RhTi4Zr in No. 123
functional: TM
electronic DOS in a window of about ±0.2 eV centered on the Fermi energy: 0.967 states/eV per atom

Si2TaTe2Zr in No. 74
functional: vdW-DF-C09
remark: doubtful: it includes the strain energy of another functional's geometry
enthalpy of formation: -0.62 eV per atom

CdInMg in No. 216
functional: r²SCAN
lattice parameter along the a axis: 6.691 Å
density ρ: 5.577 g/cm3
avg. NN distance rNN: 2.897 Å
average distance between Cd and its 8 nearest neighbours: 2.897 Å

CuGa2PtTi2 in No. 187
functional: HSE06
electronic DOS in a window of about ±0.2 eV centered on the Fermi energy: 0.526 states/eV per atom

Mg2ScSn in No. 123, (001)-plane biaxial strain: +2.4%, cell clamped out of plane
functional: CHGNet 0.3.0 (machine-learned potential)
remark: without LO-TO splitting
highest Γ-point phonon frequency: 135 cm-1

MgSe3Zn2 in No. 119, -1% biaxial strain parallel to (001)
functional: optPBE-vdW
calculated band gap: 1.51 eV

CSi3Sn4 in No. 156, (0001)-plane biaxial strain: +2.25%, cell clamped out of plane
functional: GFN1-xTB (tight binding)
remark: without LO-TO splitting
highest Γ-point phonon frequency: 538 cm-1

Al6Hf4NbW in No. 12
functional: HSE06
atomic volume: 17.7 A^3/atom

phosphorus trifluoride in No. 40
functional: rVV10
lowest zone-center optical phonon frequency (negative if imaginary): 41.06 cm-1

Al6CuPt4Rh in No. 139
functional: PBEsol
atomic volume: 14.1 A^3/atom

BiKNb2O6 in No. 99
functional: PBEsol
elastic stiffness coefficient c33: 369.5 GPa
elastic stiffness coefficient c44: 29.02 GPa
Voigt-Reuss-Hill Poisson ratio ν_VRH: 0.337
longitudinal wave speed cL in a polycrystal: 5.866 km/s
transverse sound velocity vt of the polycrystalline aggregate: 2.909 km/s
θD^el: 410.9 K

AuGaSn in No. 216
functional: r²SCAN
enthalpy of formation: -0.12 eV per atom

molybdenum mononitride in No. 194, +1% strain applied along the [0001] axis
functional: HSE06
electronic DOS in a window of about ±0.2 eV centered on the Fermi energy: 0.277 states/eV per atom
energy relative to the unstrained structure: 2.083 meV per atom
longitudinal stress in uniaxial tension (+) or compression (−): 7.138 GPa

LiNa2SbSeS3 in Cm
functional: r²SCAN
atomic volume: 23.8 A^3/atom

BrIn2S4Sc in No. 12
functional: PBEsol
atomic volume: 22.1 A^3/atom

CuLuPdSn in No. 216
functional: HSE06
lowest zone-center optical phonon frequency (negative if imaginary): 95.56 cm-1

AlCa2Si3 in No. 44
functional: PET-OMat-S (machine-learned potential)
remark: without LO-TO splitting
highest Γ-point phonon frequency: 443 cm-1

MoWAu8 in Cmmm
functional: PET-MAD-S 1.6 (machine-learned potential)
remark: without LO-TO splitting
highest Γ-point phonon frequency: 199 cm-1

BiBr6CsMg in No. 149
functional: SevenNet-0 (machine-learned potential)
VRH shear modulus G: 4.38 GPa
isotropic Young's modulus in the Voigt–Reuss–Hill (VRH) scheme: 11.59 GPa
elastic stiffness coefficient c11: 21.65 GPa
elastic stiffness coefficient c12: 11.60 GPa
elastic stiffness coefficient c13: 7.48 GPa
elastic stiffness coefficient c33: 10.89 GPa

CNb2Zn in No. 194
functional: r²SCAN+rVV10
atomic volume: 14.4 A^3/atom

digallium pentatelluride in No. 87, +2.4% biaxial strain parallel to (001)
functional: DD-PBE0
calculated band gap: 1.48 eV
lab value: Ga2Te5 (I4/m): smallest direct gap = 1.36 eV (film, optical absorption corrected for scattering)

CoCu7 in No. 225
functional: HSE12
remark: not the ground state
electronic DOS in a window of about ±0.2 eV centered on the Fermi energy: 0.225 states/eV per atom
degree of spin polarisation around EF: 3.27 %
largest local magnetic moment (spin contribution): 2.065 μB

barium sulfite in No. 11
functional: PET-OMAD-S (machine-learned potential)
remark: without LO-TO splitting
highest Γ-point phonon frequency: 927 cm-1

Pb7Sn3 in No. 12, +2% biaxial strain parallel to (001)
functional: PET-OMAD-S (machine-learned potential)
remark: without LO-TO splitting
highest Γ-point phonon frequency: 76 cm-1

CdI6Sr2 in No. 162
functional: B1WC
calculated minimum direct band gap: 3.523 eV

Au3In8Ni in No. 221
functional: LDA
remark: doubtful
energy of mixing ΔE_mix (reference states: AuIn2 and NiIn2, both in space group Fm-3m): 3.112 meV per atom

Al3VZr2 in No. 166, -1.2% strain applied along the [0001] axis
functional: HSE06
remark: doubtful
energy relative to the unstrained structure: 1.721 meV per atom
longitudinal stress in uniaxial tension (+) or compression (−): -2.693 GPa

LaSe2Tl in No. 166
functional: r²SCAN
enthalpy of formation: -1.67 eV per atom

L12 HfIr3
functional: MS2
electronic DOS in a window of about ±0.2 eV centered on the Fermi energy: 0.654 states/eV per atom
average electron speed at the Fermi level: 5.097 10⁵ m/s

ordered In0.2Al0.8N in No. 82
functional: PBEsol
θD^el: 720.9 K

CsKBrI in R3m
functional: PBEsol+D3
conduction-band effective mass: 0.33 mₑ

Ba2IrNZn in No. 123, -1% strain applied along the [110] axis
functional: rev-vdW-DF2
remark: without LO-TO splitting
highest Γ-point phonon frequency: 783 cm-1